Computed values

PdNiGe$_2$ (Pmn2$_1$), (100) facet, 3.6 Å thin film | DFT-PBEsol | electron work function: 4.85 eV
hafnium (Hf) (Fm$\bar{3}$m), (110) facet, 4.7 Å thin film | optB86b-vdW | electron work function: 3.66 eV; vs measured: Hf (P63/mmc): work function 3.9 eV (commercially pure, 0.2-3% Zr)
dihafnium silicide (Hf$_2$Si), (101) slab, approx. thickness 10 Å, Ga instead of the outermost Si | DFT-PBE | electron work function: 3.30 eV
carbon (C) (R$\bar{3}$m), nanosheet, 3-layer stack | DFT (LDA) | electron work function: 4.70 eV; vs measured: C (P63/mmc): work function 4.8 eV (film, 7 layers, Kelvin probe force microscopy in ultra-high vacuum)
Pb$_4$SnSe$_5$ (I4/mmm), (100) facet, 6.4 Å thin film | DFT-PBEsol | electron work function: 4.07 eV
rock-salt zirconium nitride, (110) facet, 11.4 Å thin film | DFT (LDA) | electron work function: 3.17 eV; vs measured: ZrN (Fm-3m): work function 3.9 eV
HfTiSi4 (C2/m), (001) surface, 12.8 Å film | DFT (LDA) | electron work function: 4.74 eV
Nb$_2$CN (R$\bar{3}$m), (11$\bar{2}$0) facet, 4.7 Å thin film | DFT-PBE | electron work function: 3.99 eV
ε-iron monosilicide, (001) facet, 6.6 Å thin film | DFT-r2SCAN | electron work function: 4.37 eV
CrFe$_2$, (10$\bar{1}$0) slab, ~10 Å thick ({211} of the parent cubic lattice), outermost Fe replaced by Ru | DFT-PBEsol (remark: doubtful) | electron work function: 4.79 eV
nickel arsenide (NiAs), (10$\bar{1}$0) slab, thickness ≈ 9 Å | DFT-PBEsol | electron work function: 4.91 eV
CuSnO$_2$ (P4mm), nanosheet, number of layers: 1 | PBE+U (remark: doubtful) | electron work function: 5.22 eV
breithauptite (nickel antimonide) (P6$_3$/mmc), (10$\bar{1}$0) facet, 6.9 Å thin film | DFT (LDA) | electron work function: 4.78 eV
AuCuSn$_2$ (P$\bar{3}$m1), (10$\bar{1}$0) facet, 11.0 Å thin film | optB88-vdW | electron work function: 4.37 eV
Fe$_2$SbAsS$_2$ (P$\bar{1}$), (010) facet, 10.8 Å thin film | WC (remark: doubtful) | electron work function: 4.48 eV
PtPdTe$_4$ (P2$_1$/c), (001) facet, 13.3 Å thin film | DFT-PBEsol | electron work function: 4.60 eV
ruthenium (Ru), (0001) slab, thickness ≈ 9 Å | PBEsol+SOC | electron work function: 5.11 eV
FeB-type HfSi (Pnma), (100) surface, 13.8 Å film | rVV10 | electron work function: 3.24 eV
europium hexaboride (EuB$_6$) (Pm$\bar{3}$m), (110) facet, 11.7 Å thin film | DFT-PBEsol | electron work function: 5.04 eV; vs measured: EuB6 (Pm-3m): work function 4.9 eV (thermionic emission)
NaCl-type tin selenide, (110) facet, 14.7 Å thin film | DFT-PBE | electron work function: 4.07 eV; vs measured: SnSe (Pnma): work function 3.9 eV
HfNbN2 (P-6m2), (11-20) surface, 7.6 Å film | DFT-PBE | electron work function: 4.00 eV
CoPt, (11-20) film, about 8 Å thick ({110} on the underlying cubic axes), with Ni for the outermost Co | optB88-vdW | electron work function: 4.79 eV
LiRh$_2$As (Fm$\bar{3}$m), (110) facet, 4.1 Å thin film | r2SCAN+rVV10 | electron work function: 4.21 eV
Co$_2$GeSi (P2$_1$), (001) facet, 4.5 Å thin film | DFT-PBE | electron work function: 4.58 eV
GeSb$_2$Se$_2$Te$_2$, $\mathrm{I_{Te}}$ (3-fold site) in a sheet, 1 out of 8 | DFT-PBE (remark: doubtful) | electron work function: 4.71 eV
CaZrCo$_4$Si$_4$ (C2/m), (010) facet, 7.6 Å thin film | DFT-r2SCAN | electron work function: 4.28 eV
AgCuAl$_2$ (P$\bar{6}$m2), (11$\bar{2}$0) facet, 5.7 Å thin film | DFT-PBEsol | electron work function: 4.26 eV
Ti4CN (C2/m), (100) surface, 13.4 Å film | DFT (LDA) | electron work function: 4.04 eV
S-phase MgCuAl$_2$, (001) facet, 7.0 Å thin film | DFT-r2SCAN | electron work function: 4.02 eV
pyrite-type palladium diarsenide, (001) facet, 12.0 Å thin film | DFT-PBEsol | electron work function: 4.97 eV
PtInAl (F-43m), (110) surface, 11.0 Å film | DFT-PBE | electron work function: 4.32 eV
IrMoO5 (Amm2), (010) surface, 9.9 Å film | DFT-r2SCAN | electron work function: 5.34 eV